Computed values

formula; space group; system; measured; functional; remark; result
rhombohedral MnFe; R-3m; -; -; MEAM (force field); -; cell volume per atom 12 Å³/atom
hexagonal Ir₇Pd₂; P-62m; -; -; PET-OMat-S (machine-learned potential); -; "C44 61.63 GPa; Poisson's ratio from the Hill-averaged bulk and shear moduli 0.395; longitudinal wave velocity of the polycrystalline aggregate 4.375 km s⁻¹; transverse wave speed cT in a polycrystalline solid 1.821 km s⁻¹; Debye temperature from elastic constants 249.9 K"
stannite Cu2ZnGeS4; I-42m; +1% uniaxial strain along [001]; unstrained Cu2ZnGeS4 (phase not stated): refractive index = 2.65 (at 886 nm, at photon energy 1.4 eV); r2SCAN; -; "energy at which optical absorption first reaches 10 per micrometre 1.873 eV; reflectivity at 589 nm 26.48 %; index of refraction at 589 nm 2.985; optical constant k at λ = 589 nm 0.601; index of refraction at 193 nm 2.469; optical constant k at λ = 193 nm 1.541"
monoclinic YCoF₅; C2/c; -; -; HSE06; -; "length of lattice vector a 8.974 Å; unit cell dimension b 6.682 Å; cell length c 7.526 Å; mass density 3.917 g/cm³; average nearest-neighbor distance 2.049 Å; β (conventional cell) 114.2 °"
monoclinic Zn₂Sb₂O₇; C2/m; +2.4% axial strain along [001] at fixed cross-section; -; r2SCAN50; -; computed minimum direct band gap 6.781 eV
rhombohedral ScZn₃AlO₆; R3m; -; -; LDA; -; computed minimum direct band gap 2.060 eV
trigonal YbCl₂; P-3m1; -; -; HSE06+D3; doubtful: two programs disagree under rVV10; "average nearest-neighbor distance 2.710 Å; cell length c 5.830 Å; mean distance between the chlorine site and the 3 closest atoms 2.710 Å"
monoclinic Pt₃Si; C2/m; (100) plane strained biaxially by -3%; "Pt3Si (C2/m): a = 7.724, b = 7.767, c = 5.39 Å (on the paper's own axes); unstrained Pt3Si (α, low-temperature, GePt3 type, C2/m): density = 17.56 g/cm³"; r2SCAN; -; "length of lattice vector a 7.791 Å; unit cell dimension b 7.625 Å; cell length c 5.227 Å; mass density 17.41 g/cm³; average nearest-neighbor distance 2.367 Å; smallest first-neighbour distance of silicon 2.320 Å"
trigonal Na₃Li₃Zn₂NiO₆; P31m; -; -; r2SCAN; doubtful: the average over energy may be far from the value at the Fermi level itself, and can even change the other way; electronic density of states near the Fermi level (within about 0.4 eV) 0.185 states/eV per atom
monoclinic ScInCS; P2/m; +1.5% axial strain along [001] at fixed cross-section; -; r2SCAN; -; "electronic density of states near the Fermi level (within about 0.2 eV) 0.122 states/eV per atom; strain energy per atom 2.394 meV/atom; uniaxial stress (tension positive) 3.201 GPa"
tetragonal TiMo₂Al₂; P4/mbm; -; -; PET-OMat-S (machine-learned potential); -; bulk modulus B0 161 GPa
triclinic ordered AgInSe₁.₂₅S₀.₇₅; P1; (001) plane strained biaxially by +2%; -; HSE06; -; "length of lattice vector a 7.068 Å; unit cell dimension b 7.426 Å; cell length c 8.362 Å; mass density 5.228 g/cm³; average nearest-neighbor distance 2.550 Å; smallest first-neighbour distance of sulfur 2.484 Å"
monoclinic TiPt₄Te₁₀; C2/m; under an applied pressure of 3 GPa; -; rev-vdW-DF2; -; cell volume per atom 24 Å³/atom
monoclinic PtSn₃S₆Se₂; C2; -; -; HSE06; -; computed E_gap 1.7 eV
tetragonal ordered NaIn₀.₅Al₀.₅Se₂; I-4; -; -; PET-OMat-S (machine-learned potential); -; E_form -0.9 eV/atom
TaNbIr6; P-6m2; +4.5% biaxial strain in the (0001) plane; -; SevenNet-0 (machine-learned potential); -; cell volume per atom 16 Å³/atom